DFT-LDA gives elpasolite Cs2KScCl6 [Fm-3m] (remark: doubtful: it includes the strain energy of another functional's geometry) a formation energy per atom of -2.33 eV per atom.

vdW-DF-cx predicts that Mo₂WS₆ [No. 8] (remark: doubtful: it includes the strain energy of another functional's geometry) has a formation energy per atom of -1.03 eV per atom.

GGA-PBEsol predicts that AlRu₂Nb [No. 225] (remark: doubtful: it includes the strain energy of another functional's geometry) has a formation energy per atom of -0.63 eV per atom.

r2SCAN meta-GGA predicts that HgZn₃Cd₆Se₂Te₈ [No. 5] has a formation energy per atom of -0.55 eV per atom.

GGA-PBEsol predicts that NbSb2 [C2/m] has a formation energy per atom of -0.33 eV per atom.

r²SCAN+D3(BJ)+SOC predicts that Hf2S3Se [Cm] has a formation energy per atom of -1.80 eV per atom.

SevenNet-l3i5 (machine-learned potential) predicts that LiZn [Pm-3m] has a formation energy per atom of -0.16 eV per atom.

GGA-PBE predicts that FeSi-type cobalt monogermanide has a formation energy per atom of -0.20 eV per atom.

GGA-PBE predicts that Sb4Se3Te3 [C2/m] (remark: doubtful: it includes the strain energy of another functional's geometry) has a formation energy per atom of -0.16 eV per atom.

GGA-PBEsol predicts that Al₄Cd₂S₇O [No. 160] has a formation energy per atom of -1.12 eV per atom.

GGA-PBE predicts that anti-rutile dititanium nitride (remark: doubtful: it includes the strain energy of another functional's geometry) has a formation energy per atom of -1.33 eV per atom. Experiment gives it a formation enthalpy of -397.4 kJ/mol (handbook value quoted as experimental).

WC gives scheelite SrWO4 [I41/a] (remark: doubtful: it includes the strain energy of another functional's geometry) a formation energy per atom of -2.80 eV per atom. As measured, it has a formation enthalpy of -398.3 kcal/mol, or -2.879 eV/atom (298 K).

MACE-MPA-0 (machine-learned potential) predicts that IrMn₂Ge [No. 216] has a formation energy per atom of -0.16 eV per atom.

r2SCAN meta-GGA predicts that vacancy-ordered double perovskite Rb2TiCl6 [Fm-3m] has a formation energy per atom of -2.11 eV per atom. Experiment gives it a formation enthalpy of -1767 kJ/mol.

GGA-PBEsol predicts that VMnCr₄O₈ [No. 216] (remark: not the ground state) has a formation energy per atom of -1.85 eV per atom.

PET-MAD-S 1.6 (machine-learned potential) predicts that IrPtPd2Si4 [Pm] has a formation energy per atom of -0.65 eV per atom.

GGA-PBEsol gives orthorhombic caesium lead bromide a formation energy per atom of -1.44 eV per atom.

PET-OMat-S (machine-learned potential) gives Ge2BiSbTe5 [Cm] a formation energy per atom of -0.10 eV per atom.

GGA-PBE gives LaTaO4 [P2/c] a formation energy per atom of -3.27 eV per atom.

MACE-MPA-0 (machine-learned potential) gives ReW₆ [No. 12] a formation energy per atom of 0.03 eV per atom.

revPBE gives α-cristobalite silicon(IV) oxide (remark: doubtful: it includes the strain energy of another functional's geometry) a formation energy per atom of -2.66 eV per atom. When it is measured, the formation enthalpy is -909 kJ/mol, or -3.14 eV/atom (α-cristobalite, 298 K).

PET-OMAD-S (machine-learned potential) gives a sheet of 1T-TiSe2 [P-3m1] (1 layer) (remark: doubtful: it includes the strain energy of another functional's geometry) a formation energy per atom of -1.12 eV per atom.

GGA-PBE predicts that Ag2ZnSiSe4 [I-4] has a formation energy per atom of -0.39 eV per atom.

PBE+D3 gives GaInAs₂ [No. 156] (remark: doubtful: it includes the strain energy of another functional's geometry) a formation energy per atom of -0.27 eV per atom.